Calculated properties

Task: estimate the DFT-PBE result for LiInOTe (Pmm2) (-2.25% biaxial strain in the (001) plane) (remark: without LO-TO splitting).
Answer: highest zone-center phonon 403 cm-1

Task: estimate the PET-OMAD-S+D3(BJ) (machine-learned potential) result for tetragonal ordered In0.5Ga0.5N (#115) (remark: without LO-TO splitting).
Answer: highest zone-center phonon 623 cm-1

Q: What does PET-OMAD-S (machine-learned potential) give for trigonal InGa2As3 (#156) (remark: without LO-TO splitting)?
A: The highest zone-center phonon is 248 cm-1.

Task: estimate the DFT-PBE result for Al4P3As (Amm2) (remark: without LO-TO splitting).
Answer: highest zone-center phonon 418 cm-1

Task: estimate the MACE-MPA-0 (machine-learned potential) result for trigonal GaAl5N3As3 (#156) (remark: without LO-TO splitting).
Answer: highest zone-center phonon 726 cm-1

Task: estimate the revPBE result for anatase TiO2 (I41/amd) (+2% uniaxial strain along [001], other dimensions held) (remark: without LO-TO splitting).
Answer: highest zone-center phonon 586 cm-1
In experiments on unstrained TiO2 (anatase, I41/amd), the highest zone-centre phonon is 639 cm⁻¹ (powder, Raman).

Q: What does CHGNet 0.3.0 (machine-learned potential) give for cubic indium phosphide (InP) (#205) (remark: without LO-TO splitting)?
A: The highest zone-center phonon is 196 cm-1.
In experiments on InP (zinc blende (B3), F-43m), the highest zone-centre phonon is 306.9 cm⁻¹ (confocal micro-Raman).

Q: What does DFT-PBEsol give for B2 ruthenium aluminide (under uniaxial strain of +2.4% in the [110] direction, other dimensions fixed) (remark: without LO-TO splitting)?
A: The highest zone-center phonon is 324 cm-1.

Task: estimate the DFT-PBEsol result for orthorhombic In3GaPSb3 (#25) (remark: without LO-TO splitting).
Answer: highest zone-center phonon 279 cm-1

Q: What does PET-OMat-S (machine-learned potential) give for tetragonal Mn2HgTe3 (#119) (remark: not the ground state; without LO-TO splitting)?
A: The highest zone-center phonon is 177 cm-1.

Q: What does DFT-PBE give for tetragonal ordered Hf0.5Zr0.5N (#123) (biaxially strained by +1% in the (001) plane) (remark: without LO-TO splitting)?
A: The highest zone-center phonon is 501 cm-1.

Task: estimate the DFT (r2SCAN) result for carobbiite (potassium fluoride) ((001) biaxial strain, ε_∥ = +2.4%, ε_⊥ = 0) (remark: without LO-TO splitting).
Answer: highest zone-center phonon 200 cm-1
Experiment gives unstrained KF (Fm-3m) a highest zone-centre phonon of 185.8 cm⁻¹.